DFT results

YSn₃(1 1 1) slab [Pm-3m], film 13.3 angstroms in thickness | optB86b-vdW | vacuum work function: 3.98 eV
Ta₂VC₃(0 1 0) slab [C2/c], film 9.3 angstroms in thickness | r2SCAN+rVV10 | vacuum work function: 4.25 eV
W(1 1 0) slab, film 9.0 angstroms in thickness | PBE | vacuum work function: 4.80 eV; vs lab value: work function = 5.22 eV (single crystal, (110) face, field emission)
Ti₂Sn₂Te₃SSe₄, 2D sheet | PBE (remark: doubtful: the cells may differ in a second way, such as a distortion that only some of them made, so their differences needn't come from the stated change) | vacuum work function: 5.10 eV
trirutile CoSb₂O₆(1 0 0) slab, film 7.0 angstroms in thickness | PBEsol | vacuum work function: 6.23 eV
WMoS₃Te, Ta_W in a sheet, 25% Ta doping | LDA (remark: doubtful) | vacuum work function: 5.97 eV
SrCuNiAs₂(1 0 0) slab [I-4m2], film 6.2 angstroms in thickness | PBEsol | vacuum work function: 3.75 eV
HfTaSe₄ [P2/m], 2D sheet, 1 monolayer | r2SCAN+D3(BJ)-ATM | vacuum work function: 4.88 eV
NbWSe₄ [Pmmn], 2D sheet, 1 monolayer | PBE | vacuum work function: 5.38 eV
YNi₂Si₂(1 0 0) slab [I4/mmm], film 5.9 angstroms in thickness | PBE | vacuum work function: 4.16 eV
Ta₂NbC₃(0 0 1) slab [Immm], film 4.8 angstroms in thickness | PBE | vacuum work function: 4.21 eV
GaSe, Ga_Se⁰ in a sheet, 36 atoms per supercell | PBEsol (remark: doubtful) | vacuum work function: 4.94 eV
Hg₂PBr [R3m], 2D sheet, 1 monolayer | LDA (remark: doubtful) | vacuum work function: 5.16 eV
HfZrCN(1 1 0) slab [P4/mmm], film 4.6 angstroms in thickness | PBE | vacuum work function: 2.58 eV
NbSe₂ [P6₃/mmc], 2D sheet, layer count 2 | PBE+D3(BJ) | vacuum work function: 5.56 eV; vs lab value: NbSe2 (P63/mmc): work function = 5.9 eV
PdSeS(1 0 0) slab [Pca2₁], film 11.4 angstroms in thickness | PBE | vacuum work function: 5.07 eV
C [R-3m], 2D sheet, layer count 2 | PBE | vacuum work function: 4.51 eV; vs lab value: C (graphene): work function = 4.5 eV (monolayer, undoped)
SrAg4Sb2 [R-3m], (10-10) surface, 4.1 Å film | PBEsol | vacuum work function: 3.87 eV
GeSb₂Se₂Te₂, V_Sb⁰ (next to 6 Te) in a sheet, 28 atoms per supercell | PBEsol (remark: doubtful) | vacuum work function: 5.59 eV
rutile IrO₂(0 0 1) slab, film 4.7 angstroms in thickness | PBE | vacuum work function: 4.77 eV
hcp Y(10-10) slab [P6₃/mmc], film 9.3 angstroms in thickness | LDA | vacuum work function: 3.56 eV; vs lab value: Y (P63/mmc): work function = 3.23 eV
Nb₂AsP(1 0 0) slab [Imm2], film 5.0 angstroms in thickness | LDA | vacuum work function: 4.79 eV
TiSnS₄ [C2/m], 2D sheet, layer count 3 | LDA (remark: doubtful) | vacuum work function: 6.52 eV
MoVS4 [Pmma], sheet, 1 layer | PBE+D3(BJ) | vacuum work function: 5.91 eV